Simulation summary

| Compound | Symmetry | System | Method | Enthalpy of formation [eV/atom] | lab value |
|---|---|---|---|---|---|
| VNbCrO6 | No. 5 | - | r2SCAN+rVV10 | -2.64 | - |
| AlReFe2 | No. 123 | - | DFT (r2SCAN) | -0.14 | - |
| AuBa2As | No. 166 | - | DFT (r2SCAN) | -1.10 | - |
| Ga6Fe6Y | No. 71 | - | DFT (r2SCAN) | -0.28 | - |
| Al2ScEuO6 | No. 26 | - | DFT (r2SCAN) | -3.39 | - |
| PrSbTe | No. 129 | - | r2SCAN+rVV10 | -1.39 | - |
| Ca3Sb | No. 194 | - | DFT (PBE) | -0.51 | - |
| NbI2Br2 | No. 12 | - | DFT (r2SCAN) | -0.79 | - |
| VAl3O6 | No. 155 | - | r2SCAN+U | -3.15 | - |
| Be5Ir3 | No. 65 | - | DFT (PBE) | -0.52 | - |
| Be12Mn2C7 | No. 148 | - | DFT (r2SCAN) | -0.07 | - |
| TlICl4 | No. 74 | - | DFT (r2SCAN) | -0.63 | - |
| TiF2 | Fm-3m | - | DFT (PBE) | -2.71 | - |
| Pt4NaSi3 | No. 123 | - | DFT (r2SCAN) | -0.72 | - |
| Sr3SbTe2 | No. 193 | ISPIN = 1 | DFT (PBE) | -1.35 | - |
| Cu2Co5Y12 | No. 44 | - | DFT (r2SCAN) | -0.04 | - |
| CoKCl3 | No. 123 | - | r2SCAN+rVV10 | -1.50 | - |
| rhombohedral neodymium oxyfluoride | No. 166 | - | DFT (PBE) | -3.74 | formation enthalpy = -1202 kJ/mol (powder, 298 K, oxide melt drop solution calorimetry) |
| Nb4CuN5 | No. 187 | - | DFT (r2SCAN) | -0.94 | - |
| IrOs4CoRe2 | No. 38 | - | DFT (r2SCAN) | -0.07 | - |
| AgAlSi2As4 | I-4 | - | r2SCAN+rVV10 | -0.17 | - |
| Pb3GeO5 | No. 4 | - | DFT (PBE) | -1.31 | - |
| ZnCuScEr | No. 129 | - | DFT (r2SCAN) | -0.32 | - |
| Cr2NiSe4 | No. 12 | - | DFT (r2SCAN) | -0.69 | - |